Crystal, Space group, System, Functional, Remark, Result, experiment
cubic BeCd3Te4, P-43m, -, TASK, -, calculated largest Eg near the Fermi energy 2.456 eV; calculated HOMO-LUMO gap 2.456 eV, -
tetragonal CsAgBr2Cl, I4/mmm, "neutral v_Ag center (next to 4 Br and 2 Cl), 30 atoms/cell", HSE06, -, calculated largest Eg near the Fermi energy 3.044 eV; calculated HOMO-LUMO gap 0.000 eV, -
tetragonal Rb2Cu2TiS4, P4_2/mcm, "Ga_Ti center, 1 of 4 replaced", HSE06, -, calculated largest Eg near the Fermi energy 2.489 eV; calculated HOMO-LUMO gap 0.000 eV; total magnetization of the cell 1 Bohr magnetons; max. atomic spin moment ms 0.094 Bohr magnetons, "undoped Rb2Cu2TiS4 (P42/mcm): optical gap 2.19 eV (at an unstated temperature, from optical measurements)"
tetragonal SnSi5C6, P-4m2, "Ga_Sn center, 1 of 4 replaced", GFN1-xTB (tight binding), -, calculated largest Eg near the Fermi energy 1.818 eV; calculated HOMO-LUMO gap 0.000 eV, -
orthorhombic AgAlSnSe4, Imma, "Si_Al center, 1 of 4 replaced", HSE06, -, calculated largest Eg near the Fermi energy 0.423 eV; calculated HOMO-LUMO gap 0.000 eV, undoped AgAlSnSe4 (tetragonal): band gap 1.85 eV
Na2ScSbSe4, P2/m, "Sn substituting for Sb, 1 in 4", r2SCANh, -, calculated largest Eg near the Fermi energy 1.347 eV; calculated HOMO-LUMO gap 0.000 eV, -
triclinic Cd6SeTe5, P1, "neutral O_i center, 24 atoms/cell", TPSSh, -, calculated largest Eg near the Fermi energy 1.437 eV; calculated HOMO-LUMO gap 1.437 eV, -
Cd2Zn5Te7, R3m, "neutral Te vacancy (site 2 of 7), 42-atom cell", HSE12, -, calculated largest Eg near the Fermi energy 2.041 eV; calculated HOMO-LUMO gap 2.041 eV, -
orthorhombic CaY2Se4, Imma, "Cl_Se center (4-fold site), 1 of 32 replaced", HSE06, "doubtful: the k-mesh, or the interpolation on it, may be too coarse", calculated largest Eg near the Fermi energy 1.965 eV, -
triclinic ordered GaSe0.375S0.625, P1, -, r2SCAN+D3(BJ)-ATM, -, calculated largest Eg near the Fermi energy 1.744 eV; calculated HOMO-LUMO gap 1.744 eV, -
monoclinic WMo3S2Se6, Pm, "neutral v_Mo center (site 3 of 3), 24 atoms/cell", r2SCAN50, "doubtful: the cell, or its vacuum, may be too small for this result", calculated largest Eg near the Fermi energy 1.929 eV; calculated HOMO-LUMO gap 1.929 eV, -
trigonal Cs2NaMnH6, P-3m1, "neutral v_Mn center, 60 atoms/cell", HISS, doubtful, calculated largest Eg near the Fermi energy 2.257 eV; calculated HOMO-LUMO gap 2.257 eV, -